When AuCu2Cl3 (P3m1) is calculated with PBEsol (remark: doubtful: the gap is so narrow that the bands may be crossed or inverted), the calculated band-gap energy is 0.10 eV.

When BeCl$_{2}$ (P$\bar{3}$m1) (under uniaxial strain of +1.6% in the [1$\bar{1}$00] direction, other dimensions fixed) is calculated with HSE06@PBE, the calculated direct band gap is 7.650 eV.

We ran PBE on TiZr$_{3}$O$_{6}$Se$_{2}$ (Pm) and found that its calculated band-gap energy is 0.98 eV.

When cubic elpasolite CrKRb$_{2}$F$_{6}$ is calculated with revPBE, the volume is 18.9 Å^3/atom. In the lab, it shows a volume of 17.14 Å³/atom (diffraction).

We ran PBE on SnNiRuSi (Pmn2$_{1}$) (under biaxial strain of +0.8% in the (100) plane) and found that its first-shell Ru bond distance (max.) is 2.408 angstrom and its perpendicular strain ε$_{⊥}$ along the (100) normal is -1.046 %.

We ran LDA on Ge$_{5}$Sn (P2/m) (under biaxial strain of -1.2% in the (001) plane) and found that its calculated band-gap energy is 0.00 eV.

We ran optB88-vdW on ordered Ge$_{0.5}$Si$_{2.5}$N$_{4}$ (I$\bar{4}$) (under biaxial strain of +3% in the (100) plane) and found that its conduction-band effective mass is 0.85 m₀.

We ran PBEsol on HfTiSi (P6$_{3}$/mmc) (under biaxial strain of -1.2% in the (0001) plane) and found that its lowest optical-branch frequency at the BZ center (negative for an imaginary mode) is 88.40 cm^-1.

When In2PN (P-4m2) is calculated with PBEsol+D3(BJ)-ATM (remark: without LO-TO splitting), the highest Γ-point phonon frequency is 444 cm^-1.

When InPdLi$_{2}$ (F$\bar{4}$3m) ([111] axis strained uniaxially by +1%) is calculated with PET-OMat-S (machine-learned potential), the elastic strain energy is 0.449 meV per atom and the uniaxial stress σ (positive in tension) is 0.841 GPa.

When ordered Sn$_{0.25}$Si$_{0.75}$O$_{2}$ (Pmmm) (under biaxial strain of -1% in the (001) plane) is calculated with PBEsol, the calculated band-gap energy is 3.30 eV.

We ran rVV10 on 2H-WSe2 (P63/mmc) (-3% biaxial strain in the (0001) plane) and found that its conduction-band effective mass is 0.42 m₀.

When SnZrBa$_{2}$O$_{6}$ (P4/mmm) is calculated with PBEsol, the arithmetic mean of the Voigt and Reuss shear moduli is 96.20 GPa, the polycrystalline Young's modulus (Hill) is 240.1 GPa, the C11 is 286.9 GPa, the C12 is 107.4 GPa and the C13 is 85.21 GPa.

When MoSeTe (P$\bar{6}$m2) is calculated with TPSS, the reciprocal of the direction-averaged inverse hole effective mass is 0.738 m₀.

We ran LDA on MnFe2Co2Ni7 (Pmmm) and found that its average DOS within approximately ±0.4 eV of the Fermi level is 0.998 states/eV per atom, its DOS spin polarization near E$_{F}$ is -28.88 % and its max. atomic spin moment m$_{s}$ is 2.907 μ_B.

We ran GFN1-xTB (tight binding) on 2H-WSSe (P63mc) (+1% biaxial strain in the (0001) plane) and found that its reciprocal of the direction-averaged inverse hole effective mass is 0.655 m₀, its elastic strain energy is 2.429 meV per atom and its mean in-plane stress (negative in compression) is 2.127 GPa.

When NbTiMoN3 (Amm2) (+0.8% biaxial strain in the (001) plane) is calculated with LAK, the average DOS within approximately ±0.2 eV of the Fermi level is 0.079 states/eV per atom.

When GeSi3O8 (Cmmm) (+3% biaxial strain in the (010) plane, other dimensions held) is calculated with PET-MAD-S 1.6 (machine-learned potential), the elastic strain energy is 35.25 meV per atom and the mean in-plane stress (negative in compression) is 21.50 GPa.

When Cu4In7Sn (P-43m) is calculated with MACE-MPA-0 (machine-learned potential) (remark: without LO-TO splitting), the highest Γ-point phonon frequency is 139 cm^-1.

We ran r2SCAN+D3(BJ) on NbMo3Se8 (Pmm2) (-0.75% biaxial strain in the (001) plane) and found that its length of lattice vector a is 3.319 angstrom, its unit-cell parameter b is 12.76 angstrom, its c-axis length is 5.809 angstrom, its ρ is 6.832 g cm⁻³, its mean nearest-neighbour (NN) spacing is 2.533 angstrom and its shortest Mo–neighbor distance in the first coordination shell is 2.529 angstrom.

When Co$_{2}$MgO$_{4}$ (Pmmn) is calculated with HSE03, the calculated band-gap energy is 3.42 eV.

When LiNa$_{5}$Se$_{6}$ (Amm2) is calculated with LDA (remark: doubtful), the average DOS within approximately ±0.4 eV of the Fermi level is 0.364 states/eV per atom.

When Cd4ZnSeS4 (Cm) (-2.4% uniaxial strain along [010]) is calculated with PBEsol, the first-shell Se bond distance (max.) is 2.611 angstrom and the avg. transverse strain ε$_{T}$ is 0.810 %.

We ran WC on SnNbSr$_{2}$O$_{6}$ (P4/mmm) and found that its average DOS within approximately ±0.2 eV of the Fermi level is 0.287 states/eV per atom.

We ran PBEsol on MgKCsTe$_{2}$ (P$\bar{4}$m2) and found that its compression modulus is 20 GPa.

When Ge$_{2}$Sb$_{2}$S$_{5}$ (Cm) ([001] axis strained uniaxially by +0.8%) is calculated with r2SCAN (remark: doubtful: the cells may differ in a second way, such as a distortion that only some of them made, so their differences needn't come from the stated change), the elastic strain energy is 0.792 meV per atom and the uniaxial stress σ (positive in tension) is -0.697 GPa.

When vacancy-ordered double perovskite SnCs$_{2}$Cl$_{6}$ (under biaxial strain of -0.75% in the (001) plane) is calculated with AM05, the volume is 33.6 Å^3/atom. Experiment gives unstrained SnCs2Cl6 (Fm-3m) a volume of 30.78 Å³/atom (diffraction).

When GaInCu$_{2}$O$_{4}$ (P2/m) is calculated with MACE-MPA-0 (machine-learned potential), the compression modulus is 129 GPa.

When CuPt-ordered GaAlAs2 (R3m) (+1% biaxial strain in the (0001) plane) is calculated with HSE06@PBE, the calculated direct band gap is 1.141 eV.

When ordered Sn$_{0.3}$Si$_{0.2}$Ge$_{0.5}$ (R3m) (under uniaxial strain of +1.6% in the [0001] direction, other dimensions fixed) is calculated with revPBE+D3(BJ), the average DOS within approximately ±0.2 eV of the Fermi level is 0.067 states/eV per atom.

We ran PBE on ZrNbPb$_{2}$O$_{6}$ (Fm$\bar{3}$m) ([110] axis strained uniaxially by +1.5%) and found that its ρ is 8.122 g cm⁻³, its mean nearest-neighbour (NN) spacing is 2.199 angstrom, its shortest Nb–neighbor distance in the first coordination shell is 2.020 angstrom, its first-shell Nb bond distance (max.) is 2.031 angstrom and its avg. transverse strain ε$_{T}$ is -0.578 %.

When VWNb$_{2}$O$_{8}$ (Cmm2) (-4.5% equibiaxial strain in (001), other strain components zero) is calculated with r2SCAN, the average DOS within approximately ±0.4 eV of the Fermi level is 0.279 states/eV per atom, the DOS spin polarization near E$_{F}$ is 32.27 %, the max. atomic spin moment m$_{s}$ is 1.893 μ_B and the mean in-plane stress (negative in compression) is -32.77 GPa.